GW (G₀W₀@PBE) gives Y2SSe2 (space group P-6m2) a calculated smallest direct gap of 2.852 eV. HSE06@PBE predicts that Li2ZrWO6 (space group R3) (-4.5% biaxial strain in the (0001) plane) has a calculated smallest direct gap of 4.997 eV. HSE06@PBE predicts that In6AlGaS8 (space group Amm2) (-2.4% biaxial strain in the (010) plane) has a calculated smallest direct gap of 1.421 eV. WC predicts that wurtzite gallium(III) arsenide (space group P63mc) has a calculated smallest direct gap of 0.336 eV. When GaAs (sphalerite, F-43m) is measured, the band gap is 1.43 eV (at Γ). DFT-PBE gives vacancy-ordered double perovskite cesium tin(IV) chloride a calculated smallest direct gap of 2.666 eV. In the lab, it shows an optical gap of 3.97 eV (cubic vacancy-ordered double perovskite, powder, UV-visible reflectance/absorption). HSE06@PBE gives Ba4PdO6 (space group R-3c) a calculated smallest direct gap of 2.903 eV. PBEsol+D3 predicts that ZnSiN2 (space group R3m) (at 6 GPa) has a calculated smallest direct gap of 1.041 eV. PBE0@PBE predicts that PbSn5O6 (space group P4mm) (+1.5% biaxial strain in the (001) plane) has a calculated smallest direct gap of 2.793 eV.